r2SCAN gives K₂Bi₂Cr₂O₇ in C2/m a magnetic moment of 0.00 μB per atom.

revTPSS gives AsTe in Fm3̄m (+0.5% (001) biaxial strain) a volume of 25.5 Å³ per atom.

PBE predicts that YSc₂N₃ in Immm (at a pressure of 8 GPa) (remark: without LO-TO splitting) has a highest zone-center phonon of 561 cm⁻¹.

CHGNet 0.3.0 (machine-learned potential) gives rock-salt PbTe in Fm-3m (remark: without LO-TO splitting) a highest zone-center phonon of 27 cm⁻¹. Measurements on PbTe (Fm-3m) find a highest zone-centre phonon of 31.69 cm⁻¹ (300 K, zone-centre TO phonon).

PET-OMat-S (machine-learned potential) predicts that SnPb₄Ge₅ in Imm2 has a lowest optical phonon at the zone centre (negative if imaginary) of 33.36 cm⁻¹.

PBE gives Al₄PSb₃ in Pmm2 (-1% (001) biaxial strain) a volume of 27.3 Å³ per atom.

PBEsol predicts that Y₂O₃ (yttrium sesquioxide) in Pbcn has a volume of 13.8 Å³ per atom. Experiment gives Y2O3 (Ia-3) a volume of 14.89 Å³/atom (diffraction).

r2SCAN predicts that AgIn in Pm (-0.8% (001) biaxial strain) has a longest distance from In to its first shell of neighbours of 4.056 Å and a strain normal to the (001) plane of 1.099 %.